| Compound | Space group | Case | experiment | Theory | Result |
|---|---|---|---|---|---|
| orthorhombic BeSiN2 | Pna21 | - | - | HSE06 | computed minimum direct energy gap 6.66 eV |
| suredaite (PbSnS3) | - | - | band gap = 1.05 eV (orthorhombic) | HSE06 | computed minimum direct energy gap 1.64 eV |
| Cs2Cd3Te4 | Ibam, no. 72 | - | band gap = 2.45 eV (direct) | HSE06 | computed minimum direct energy gap 2.45 eV |
| K2ZnGeO4 | I-4, no. 82 | - | - | HSE06 | computed minimum direct energy gap 4.71 eV |
| CuAl4Sb3Te2 | C2, no. 5 | - | - | PBE | computed minimum direct energy gap 0.93 eV |
| strontium dihydroxide (Sr(OH)2) | Pnma, no. 62 | - | - | HSE06 | computed minimum direct energy gap 6.18 eV |
| RhSbTe | P2_13, no. 198 | - | - | r2SCAN | computed minimum direct energy gap 0.78 eV |
| Ta3Ru2CuSn3 | Cc | - | - | HSE06 | computed minimum direct energy gap 1.06 eV |
| KP4N7 | Pmn2_1, no. 31 | - | - | HSE06 | computed minimum direct energy gap 5.66 eV |
| K4Li2BiSb | Pmma | - | - | HSE06+D3 | computed minimum direct energy gap 1.34 eV; calculated density 3.13 g/cm3; energy above the lowest-energy combination of other phases 61 meV/atom |
| K3Cu3As2 | R-3m, no. 166 | - | - | HSE06 | computed minimum direct energy gap 2.06 eV |
| LiRaAl4O6N | P6_3mc, no. 186 | - | - | HSE06 | computed minimum direct energy gap 6.43 eV |
| Al3As2P | Cmc21 | - | - | HSE06 | computed minimum direct energy gap 2.75 eV |
| NaLaSiSe4 | P21 | - | - | HSE06 | computed minimum direct energy gap 3.14 eV |
| TaS2Br2 | P-1, no. 2 | - | - | HSE06 | computed minimum direct energy gap 2.46 eV |
| Li4TiS4 | I-4 | no spin | - | r²SCAN+rVV10 | computed minimum direct energy gap 2.01 eV |
| bismuth(III) bromide (BiBr3) | C2/m, no. 12 | - | BiBr3 (P21/c): density = 5.6 g/cm³ | HSE06+D3 | computed minimum direct energy gap 3.43 eV; calculated density 5.45 g/cm3; energy above the lowest-energy combination of other phases -305 meV/atom |
| ZnThTeO6 | P312, no. 149 | - | - | HSE06 | computed minimum direct energy gap 4.85 eV |
| TaS2I2 | P-1, no. 2 | - | - | HSE06+D3 | computed minimum direct energy gap 2.20 eV; calculated density 6.21 g/cm3; energy above the lowest-energy combination of other phases 19 meV/atom |
| MgPtF6 | R-3, no. 148 | - | - | r2SCAN | computed minimum direct energy gap 3.04 eV |
| AcAl11SiO17N2 | Cmc21 | - | - | HSE06 | computed minimum direct energy gap 6.37 eV |
| marcasite-type ruthenium diantimonide | - | - | smallest direct gap = 0.79 eV (orthorhombic marcasite-type, single crystal, along c, infrared reflectivity) | HSE06 | computed minimum direct energy gap 0.91 eV |
| tin hexathiohypodiphosphate (Sn2P2S6) | Pc, no. 7 | - | - | HSE06 | computed minimum direct energy gap 2.73 eV |
| LuInS3 | R-3, no. 148 | - | - | HSE06 | computed minimum direct energy gap 3.03 eV; calculated density 5.57 g/cm3; energy above the lowest-energy combination of other phases 44 meV/atom |